First-principles data

1. tetragonal CrFe [P4/mmm]: PBE bulk elastic modulus 233 GPa
2. tetragonal Cs3O4Pt [I4/mmm]: r2SCAN+rVV10 ρ_calc 6.13 g/cm3, energy above the convex hull of competing phases -65 meV/atom, cohesion energy 3.75 eV per atom
3. trigonal Br6Mg2Zr [P3m1]: r2SCAN+rVV10 ΔE for Br(s) release 2.14 eV per atom, relative mass loss Δm/m_0 for the first Br removal step 12.9 %
4. tetragonal BeCaH4 [I41/amd]: r²SCAN net magnetization 0.00 μB per atom
5. ScMoB3 [Cmcm]: r²SCAN ρ_calc 5.79 g/cm3, cohesion energy 6.40 eV per atom, N(E_F) 0.18 per eV per atom
6. orthorhombic B5CK [Pmc21]: PBE net magnetization 0.00 μB per atom
7. orthorhombic sodium trifluoromanganate [Fdd2]: r2SCAN+U theoretical lowest direct bandgap 3.46 eV
8. rhombohedral CdLa3NaO6 [R-3c]: r2SCANh theoretical lowest direct bandgap 5.08 eV, ρ_calc 6.59 g/cm3, energy above the convex hull of competing phases 41 meV/atom
9. orthorhombic NNaZn [Cmme]: AFQMC on cohesion (against r2SCAN) auxiliary-field quantum Monte Carlo correction to the cohesive energy -0.03 eV per atom
10. betaII-lithium cobalt orthosilicate, double counting: following, kelvin: 600: PBEsol+DMFT at 600 K proportion of states on the magnetic ions at the poorer edge of the DMFT band gap, defined as 0 if the gap is absent or set by a broad band 86 %, mean long-time local moment on cobalt in dynamical mean-field theory 2.9 μB
11. YNiBC [P4/nmm]: r2SCAN+rVV10 E_form -0.62 eV per atom
12. LaFe2Ni3 [Cmmm]: r²SCAN largest atomic magnetic moment 2.89 μB, net magnetization 0.83 T, abs((N_↑ − N_↓)/(N_↑ + N_↓)) at E_F 57 %, lowest energy among non-FM spin configurations, referenced to FM 27 meV per magnetic atom
13. BiI3-type arsenic(III) iodide: r2SCAN+D4 ρ_calc 4.77 g/cm3, energy above the convex hull of competing phases -74 meV/atom [observed: density = 4.73 g/cm³ (hexagonal, 298 K)]
14. monoclinic Cl3CrRb [Cc]: r2SCAN+U net magnetization 0.00 μB per atom
15. MgMn2Ti3O8 [R-3m]: r²SCAN ρ_calc 4.35 g/cm3, energy above the convex hull of competing phases 24 meV/atom, cohesion energy 6.07 eV per atom
16. D024 ZrPd3 [P63/mmc]: r²SCAN cell volume per atom 16.0 Å^3/atom [observed: volume = 15.74 Å³/atom (diffraction)]
17. pyrochlore Lu2O7V2: r2SCAN+U net magnetization 0.18 μB per atom [observed: net moment = 0.176 μB/atom (at 5 K, by magnetisation measurements, on a polycrystal)]
18. ZrCo2CuB2 [Cmmm]: r²SCAN cell volume per atom 10.5 Å^3/atom
19. orthorhombic calcium hafnium oxide: PBE net magnetization 0.00 μB per atom
20. CaTe2O5 [P21/c]: r²SCAN net magnetization 0.00 μB per atom
21. LiBe4B3N6 [P-3m1]: HSE06 theoretical lowest direct bandgap 3.27 eV
22. cubic AgPt4Tm [F-43m]: r²SCAN ρ_calc 16.71 g/cm3, N(E_F) 0.80 per eV per atom
23. rhombohedral Ge10PbTe6 [R-3m]: r2SCAN+rVV10 ρ_calc 6.21 g/cm3, cohesion energy 3.48 eV per atom, N(E_F) 0.07 per eV per atom
24. tetragonal CuOSeY [P4/nmm]: PBE net magnetization 0.00 μB per atom
25. trigonal Cr3Li3Ni2S8 [P-3m1]: r2SCAN+rVV10 largest atomic magnetic moment 2.75 μB, net magnetization 0.44 T
26. cubic Ag2AlLi [Fm-3m]: PBE ρ_calc 6.50 g/cm3, energy above the convex hull of competing phases -89 meV/atom, cohesion energy 2.78 eV per atom, N(E_F) 0.28 per eV per atom
27. NiSi2 [Fm-3m]: r2SCAN+rVV10 E_form -0.36 eV per atom [observed: formation enthalpy = -94.5 kJ/mol (298 K)]
28. orthorhombic Cs6NaSbTe [Imm2]: r²SCAN E_form -0.59 eV per atom
29. orthorhombic LiOTl [Pmmn]: r2SCAN+rVV10 work function difference ΔΦ between the two faces of a free-standing layer 0.00 eV
30. cubic F2Hg3Te2 [I213]: r²SCAN ρ_calc 8.23 g/cm3, cohesion energy 1.91 eV per atom
31. rhombohedral H6IrLa [R-3m]: PBE net magnetization 0.00 μB per atom
32. trigonal praseodymium oxyselenide [P-3m1]: PBE ρ_calc 6.41 g/cm3, energy above the convex hull of competing phases -104 meV/atom [observed: density = 6.65 g/cm³ (hexagonal)]